DFT results

Within PBE+D3+SOC, Ge1 Mg1 N2 (R-3m) (+0.8% axial strain in the [0001] direction) is found to have a theoretical min. direct gap of 2.574 eV. In experiments on Ge1 Mg1 N2 (Pna21), the band gap is 4.28 eV (film, optical transmittance). Ga4Al3As7 (Cm) was studied in HSE06@PBE, where its theoretical min. direct gap equals 1.991 eV. Within PBE, a two-dimensional crystal of Au1 Br4 Ga1 (keeping the AgGaBr4 lattice) is found to have a theoretical min. direct gap of 0.858 eV. A two-dimensional crystal of Sb1 Sc1 Te3 was studied in PBE, where its theoretical min. direct gap equals 0.940 eV. H2 Li2 O1 S1 (Pm) was studied in PBEsol, where its theoretical min. direct gap equals 3.442 eV. Within PBE, Al5PAs4 (R3m) is found to have a theoretical min. direct gap of 1.884 eV. spinel ZnIn2O4 (Fd-3m) (-1.2% uniaxial strain along [001]) was studied in HSE06@PBE, where its theoretical min. direct gap equals 2.650 eV. Within LDA, ordered Sn0.25Si1.25Ge0.5C (R3) is found to have a theoretical min. direct gap of 0.713 eV. GeZr3O8 (C222) was studied in HSEsol, where its theoretical min. direct gap equals 5.199 eV. hexagonal GeSb4Te7 (P-3m1) (-1% biaxial strain in the (0001) plane) was studied in HSE06@PBE (remark: doubtful: the step to a band edge, which was taken from another method's bands, may not hold here), where its theoretical min. direct gap equals 0.304 eV. 3R-MoS2 (R3m) (at 0.5 GPa) was studied in HSE06@PBE, where its theoretical min. direct gap equals 2.446 eV. Within WC, Bi1 O4 V1 (P4/nbm) (+1% isotropic strain within the (001) plane) is found to have a theoretical min. direct gap of 1.439 eV. PbSnSeTe (R3m) was studied in WC, where its theoretical min. direct gap equals 0.156 eV. Within HSE06, B1 N1 (P-6m2) is found to have a theoretical min. direct gap of 5.826 eV. When B1 N1 (hexagonal (h-B1 N1), P63/mmc) is measured, the smallest direct gap is 6.45 eV (film, doped, 300 K, photocurrent excitation spectroscopy). Within HSE06@PBE, ordered LiTa0.5Nb0.5O3 (Amm2) (-1.5% isotropic strain within the (100) plane) is found to have a theoretical min. direct gap of 5.419 eV. Within GW (G0W0 from PBEsol), ScTaO4 (Pc) (at 12 GPa) is found to have a theoretical min. direct gap of 5.183 eV. HfO2 (P42/nmc) was studied in GW (G0W0 from PBE), where its theoretical min. direct gap equals 6.135 eV. When HfO2 (monoclinic, P21/c) is measured, the smallest direct gap is 5.61 eV (powder, 300 K, diffuse reflectance). Within LDA, stishovite (SiO2) (P42/mnm) is found to have a theoretical min. direct gap of 5.004 eV. When SiO2 (P42/mnm) is measured, the optical gap is 8.75 eV (single crystal, 290 K, optical absorption threshold). ordered In0.25Ga0.75Se0.75S0.25 (P3m1) (P = 1.5 GPa) was studied in GW (G0W0 from PBEsol), where its theoretical min. direct gap equals 1.436 eV. Within PBEsol, Mg3SeTe2 (P3m1) is found to have a theoretical min. direct gap of 1.801 eV. Within HSE06@PBE, Al6PAs3Sb2 (P3m1) (+1.6% biaxial strain in the (10-10) plane) is found to have a theoretical min. direct gap of 0.811 eV. Within PBE+D3, Cu1 La1 O1 Se1 (P4/nmm) is found to have a theoretical min. direct gap of 1.493 eV. When it is measured, the band gap is 2.8 eV (powder, diffuse reflectance absorption edge). As1 Ca1 F1 Zn1 (P-6m2) (P = 6 GPa) was studied in PBE0@PBE, where its theoretical min. direct gap equals 3.469 eV. N2 O1 Si1 Ti1 (Cm) was studied in PBE0, where its theoretical min. direct gap equals 4.199 eV.